Calculated properties

Task: estimate the rev-vdW-DF2 result for the (100) surface of Zr2Co2Sn (Cmmm) (5.8 Å film) (remark: doubtful: it includes the strain energy of another functional's geometry).
Answer: surface formation energy 2.0 J/m2

Task: estimate the HSE06 hybrid DFT result for tetragonal double perovskite AuAgCs<sub>2</sub>Cl<sub>6</sub>(100) (d<sub>slab</sub> = 3.6 Å).
Answer: surface formation energy 0.1 J/m2

Q: What does GW (G0W0@HSE06) give for Rb3Li3Zn2CdS6 (F222)?
A: The computed energy gap is 4.2 eV.

Q: What does r2SCAN meta-GGA give for MgCa<sub>2</sub>Ba(110) (P4mm) (d<sub>slab</sub> = 11.6 Å)?
A: The computed energy gap is 0.0 eV.

Task: estimate the r2SCAN meta-GGA result for a (11-20) slab of SnGa<sub>2</sub>Au<sub>2</sub>Sr (approximately 9 Å thick, with Cd on the outermost Au sites).
Answer: mean density of states in a window of roughly ±0.2 eV centred on E<sub>F</sub> 0.373 states/eV per atom

Task: estimate the r2SCAN meta-GGA result for a neutral missing Ge atom (site 2 of 3) in AuPt<sub>3</sub>Sr<sub>2</sub>Ge<sub>4</sub> (P-4m2) (calculated in a cell of 30 atoms).
Answer: mean radial shift ⟨Δr⟩ of the defect's first neighbours (negative if inward) 0.107 Å and max. displacement of host atoms 0.196 Å

Task: estimate the HSE06 hybrid DFT result for Ti-site As in anti-CdI2-type Ti<sub>2</sub>O (substituted fraction x = 1/18).
Answer: mean density of states in a window of roughly ±0.4 eV centred on E<sub>F</sub> 0.301 states/eV per atom

Q: What does HSE06 hybrid DFT give for a neutral Ni vacancy in WRu2Ni (P4/mmm) (32-atom cell, from the pure elements) (remark: doubtful: it includes the strain energy of another functional's geometry)?
A: The ΔE<sub>f</sub> is 3.4 eV.

Task: estimate the DFT-LDA result for Hf substituting for Ti in TiCr2 (Fd-3m) (1 in 8).
Answer: substitution energy 0.1 eV

Task: estimate the BLYP result for a (001) slab of SrS (approximately 15 Å thick, with Zn on the outermost Sr sites).
Answer: EA 6.1 eV

Q: What does r2SCAN meta-GGA give for AlFeGe(001) (P4/nmm) (d<sub>slab</sub> = 21.9 Å)?
A: The work function φ is 4.0 eV.

Task: estimate the PET-OMat-S (machine-learned potential) result for Zn<sub>2</sub>AgY<sub>3</sub>(101) (P4/mmm) (d<sub>slab</sub> = 13.4 Å).
Answer: surface formation energy 1.1 J/m2

Task: estimate the r2SCAN+SOC result for NbScGe(001) (P4/nmm) (d<sub>slab</sub> = 22.1 Å).
Answer: surface formation energy 1.1 J/m2

Task: estimate the r2SCAN+D3(BJ)-ATM result for a neutral Sb self-interstitial in AlGa<sub>3</sub>As<sub>2</sub>Sb<sub>2</sub> (Pm) (32-atom supercell, elemental reference states) (remark: doubtful).
Answer: ΔE<sub>f</sub> 3.1 eV

Q: What does DFT (PBEsol) give for RuFrF<sub>6</sub> (R-3m) (remark: doubtful)?
A: The direction-averaged hole mass m<sub>h</sub> (harmonic mean) is 8.934 m_e.

Q: What does r2SCAN meta-GGA give for F-site Cl in TiMnF<sub>6</sub> (Fm-3m) (substituted fraction x = 1/24)?
A: The substitution energy is 2.4 eV.

Task: estimate the r2SCANh result for a neutral missing Se atom (site 1 of 5) in Sb<sub>2</sub>SnSe<sub>5</sub> (P1) (calculated in a cell of 32 atoms).
Answer: computed width of the largest electronic gap close to E<sub>F</sub> 1.592 eV and computed gap between the highest occupied and lowest unoccupied levels 1.592 eV

Q: What does HSE06 hybrid DFT give for PdSrSb(11-20) (P6<sub>3</sub>/mmc) (d<sub>slab</sub> = 11.2 Å) (remark: doubtful: it includes the strain energy of another functional's geometry)?
A: The surface formation energy is 0.9 J/m2.

Q: What does DFT (PBEsol) give for InLa<sub>2</sub>Ge<sub>2</sub> (P4/mbm)?
A: The elastic stiffness constant C<sub>33</sub> is 116.5 GPa, the elastic stiffness constant C<sub>44</sub> is 58.60 GPa, the Poisson's ratio (Voigt–Reuss–Hill average) is 0.267, the longitudinal sound speed in the polycrystalline material is 3.971 km/s, the transverse sound velocity v<sub>t</sub> of the polycrystalline aggregate is 2.239 km/s and the Debye temperature from elastic constants is 252.3 K.

Q: What does r2SCAN meta-GGA give for Ni<sub>3</sub>CoFe<sub>2</sub>(010) (Cmmm) (d<sub>slab</sub> = 10.4 Å)?
A: The mean density of states in a window of roughly ±0.2 eV centred on E<sub>F</sub> is 0.747 states/eV per atom and the largest local spin magnetic moment μ<sub>spin</sub> is 3.215 Bohr magnetons.

Task: estimate the N12 result for B20 GaPd (remark: doubtful: it includes the strain energy of another functional's geometry).
Answer: ΔE<sub>f</sub> -0.8 eV/atom
Experiment gives it a formation enthalpy of -143 kJ/mol, or -0.742 eV per atom (give or take 0.024, by high-temperature direct synthesis calorimetry).

Q: What does r2SCAN meta-GGA give for Mg-site Ca in Pt<sub>2</sub>LaMg<sub>2</sub> (P2/m) (substituted fraction x = 1/12)?
A: The substitution energy is 0.6 eV.

Q: What does r2SCAN meta-GGA give for Fe<sub>3</sub>Sc<sub>2</sub>Si(10-10) (P6<sub>3</sub>/mmc) (d<sub>slab</sub> = 4.2 Å)?
A: The surface formation energy is 1.9 J/m2.

Q: What does r2SCAN meta-GGA give for neutral Ag on the Li site in AgIr<sub>2</sub>LiO<sub>6</sub> (R3) (40-atom supercell, elemental reference states) (remark: doubtful: it includes the strain energy of another functional's geometry)?
A: The ΔE<sub>f</sub> is 4.0 eV.